First-principles data

Q: What does r2SCAN meta-GGA give for Nb3GeC(130) surface [Cmcm]?
A: The γ_surf is 1.76 J m⁻².

Task: estimate the r2SCAN meta-GGA result for Fe6Ga(02-27) surface [R-3m].
Answer: γ_surf 2.32 J m⁻²

Q: What does HSE06 hybrid DFT give for CuZn2GaSe4 [I-4]?
A: The calculated direct band gap is 1.64 eV, the ρ is 5.31 g/cm3 and the energy relative to competing phases is 6 meV atom⁻¹.

Q: What does r2SCAN meta-GGA give for BaMgNi2 [Pmma]?
A: The formation energy from the elements is 0.04 eV atom⁻¹.

Task: estimate the r2SCAN meta-GGA result for Ag16In7SbB8S32(102) surface [I-4].
Answer: γ_surf 0.34 J m⁻²

Task: estimate the r2SCAN meta-GGA result for Hg2CdSeS2 [Cmc2_1].
Answer: ρ 6.76 g/cm3, energy relative to competing phases 34 meV atom⁻¹ and cohesive energy E_c 2.13 eV atom⁻¹

Task: estimate the r2SCAN meta-GGA result for Th2NiSi3 [Fmmm].
Answer: formation energy from the elements -0.88 eV atom⁻¹

Task: estimate the RPBE result for the (111) surface of CoIn3 [P42/mnm] (remark: relaxed again to a volume 9% larger than its try's).
Answer: ΔE_ads(CO) at the RPBE level -1.85 eV, ΔE_ads(COOH) at the RPBE level -0.78 eV and E_ads(CO) − E_ads(COOH) (RPBE) -1.06 eV

Q: What does r2SCAN meta-GGA give for Ga8RuTa7F48 [P1] (remark: the magnetic order is undecided)?
A: The highest magnetic moment on any atom is 1.58 μ_B, the saturation magnetic polarisation J_s is 0.03 T and the energy advantage of parallel spin alignment over the best alternative arrangement is 0.0 meV per magnetic atom.

Experimentally, the (111) surface of In2O3 (Ia-3) has an electron affinity of 4.18 eV ((111) face, 300 K, photoemission). Experimentally, In2O3 (Ia-3) has an ionisation energy of 8.15 eV.
Q: What does HSE06, as a correction to r2SCAN+rVV10 give for bixbyite indium oxide(111) surface [Ia-3]?
A: The HSE06 ionisation potential (IP) is 7.59 eV and the electron affinity χ calculated with HSE06 is 4.94 eV.

Q: What does r2SCANh give for Ga16Ge8OS7 [I-4]?
A: The atomic volume is 21.2 Å3/atom.

Task: estimate the r2SCAN meta-GGA result for Mg8AlSb7F40(010) surface [P1].
Answer: γ_surf 0.33 J m⁻²

Q: What does r2SCAN meta-GGA give for LaMgNi2Si2 [P-3m1]?
A: The formation energy from the elements is -0.63 eV atom⁻¹.

Task: estimate the r2SCAN+rVV10 result for KHf4S8 [R-3m].
Answer: net magnetic moment μ 0.00 μB/atom

Task: estimate the RPBE result for the (10-12) surface of Zr2TiC3 [P-3m1].
Answer: E_ads(H) from RPBE -0.60 eV

Task: estimate the r2SCAN meta-GGA result for La8MgAl7O24 [Pm-3m].
Answer: net magnetic moment μ 0.00 μB/atom